DFT results

diantimony tritelluride (Sb2Te3) (R-3m, rhombohedral) by optB88-vdW => cell volume per atom 34.4 Å³ per atom; vs measured: volume 31.97 Å³/atom (302 K, diffraction)
Ga1 Si1 (I-4m2, tetragonal) by DFT (PBE) => cell volume per atom 17.2 Å³ per atom
MgAg2Al (Fm-3m) by DFT (r2SCAN) => cell volume per atom 16.8 Å³ per atom
ordered In0.75Al0.25N (P3m1, trigonal) by DFT (PBEsol) => cell volume per atom 14.2 Å³ per atom
BNT (NaBiTi2O6) (R3, rhombohedral) by MACE-MPA-0 (machine-learned potential) => cell volume per atom 12.1 Å³ per atom
CuAu-ordered Ga2AsSb (P-4m2), +1.5% uniaxial strain along [001] by DFT (PBE) => cell volume per atom 26.9 Å³ per atom
ordered Ta1.5Nb0.5O5 (Pm, monoclinic) by PET-OMAD-S (machine-learned potential) => cell volume per atom 13.8 Å³ per atom
B2 IrAl (Pm-3m), at 5 GPa by SCAN => cell volume per atom 12.8 Å³ per atom
Na8 O12 Sn1 Ti3 (C2, monoclinic), at a pressure of 8 GPa by DFT (PBEsol) => cell volume per atom 10.5 Å³ per atom
Co1 Ni1 Si4 (R-3m, rhombohedral), -0.75% uniaxial strain parallel to [11-20] by DFT (PBE) => cell volume per atom 13.0 Å³ per atom
Hf1 Se6 Sn2 (P-3m1, trigonal) by rev-vdW-DF2 => cell volume per atom 25.9 Å³ per atom
C1 Hf1 N1 Ti1 (R3m, rhombohedral) by SevenNet-l3i5 (machine-learned potential) => cell volume per atom 11.1 Å³ per atom
Sn2SbTaO6 (Pmm2) by DFT (PBEsol) => cell volume per atom 15.0 Å³ per atom
Mo2 Nb1 Ti1 (Imm2, orthorhombic), +0.8% uniaxial strain parallel to [100] by PET-OMat-S (machine-learned potential) => cell volume per atom 16.5 Å³ per atom
ordered CuTe0.5Se0.5 (P3m1, trigonal) by MACE-MPA-0 (machine-learned potential) => cell volume per atom 22.3 Å³ per atom
Co1 H3 Sn1 (Cmcm, orthorhombic), at a pressure of 4 GPa by rVV10 => cell volume per atom 10.1 Å³ per atom
Cr1 Mo1 N2 (Pnnm, orthorhombic) by SevenNet-l3i5 (machine-learned potential) (remark: doubtful: the cells may differ in a second way, such as a distortion that only some of them made, so their differences needn't come from the stated change) => cell volume per atom 9.2 Å³ per atom
Al2 La1 O6 Y1 (I-42m, tetragonal), at a pressure of 4.5 GPa by DFT (PBEsol) => cell volume per atom 10.2 Å³ per atom
strontium hydride fluoride (SrHF) (F-43m, cubic), (001)-plane biaxial strain: +0.75% by DFT (PBEsol) => cell volume per atom 16.2 Å³ per atom
Au1 Mn1 (Pm-3m, cubic) by DFT (PBEsol) => cell volume per atom 15.4 Å³ per atom
21R-carborundum, +4.5% uniaxial strain parallel to [0001] by Tersoff (force field) => cell volume per atom 10.5 Å³ per atom; vs measured: unstrained SiC (P3m1): volume 10.34 Å³/atom (diffraction)
Zr2Zn (I4/mmm) by WC => cell volume per atom 19.7 Å³ per atom
Hf1 S2 Se2 Sn1 (Pm, monoclinic), at a pressure of 3 GPa by PBE+D3(BJ) => cell volume per atom 22.1 Å³ per atom
WC-type niobium(III) nitride (P-6m2, hexagonal), (10-10)-plane biaxial strain: -2.4% by PET-OMat-S (machine-learned potential) => cell volume per atom 10.7 Å³ per atom; vs measured: unstrained NbN (P-6m2): volume 10.44 Å³/atom (diffraction)
orthorhombic palladium monosilicide by DFT (PBEsol) => cell volume per atom 14.5 Å³ per atom; vs measured: volume 14.65 Å³/atom (diffraction)
Dy1 Y1 (P-6m2, hexagonal), +2.4% uniaxial strain parallel to [0001] by PET-OMat-S (machine-learned potential) => cell volume per atom 32.7 Å³ per atom
grattarolaite (Fe3PO7) (R3m), -1.2% biaxial strain in the (0001) plane by PET-OMat-S (machine-learned potential) (remark: not the ground state) => cell volume per atom 12.0 Å³ per atom; vs measured: unstrained Fe3PO7 (R3m): volume 11.54 Å³/atom (diffraction)
C7 Pb1 Si4 (P-6, hexagonal), at a pressure of 1 GPa by DFT (LDA) => cell volume per atom 13.0 Å³ per atom
Fe2 Hf1 O6 Sr1 (P4/mmm, tetragonal) by DFT (LDA) => cell volume per atom 9.8 Å³ per atom
bazirite (barium zirconium trisilicate), (0001)-plane biaxial strain: -1.5% by rigid-ion Morse (force field) => cell volume per atom 14.4 Å³ per atom
As2 Ca1 Mg2 (P-3m1, trigonal), (0001)-plane biaxial strain: +0.8% by PBE+D4 => cell volume per atom 23.7 Å³ per atom; vs measured: unstrained As2 Ca1 Mg2 (P-3m1): volume 23.26 Å³/atom (diffraction)
CaY2CrO6 (R-3), -3% biaxial strain in the (0001) plane by PET-OMat-S (machine-learned potential) => cell volume per atom 12.5 Å³ per atom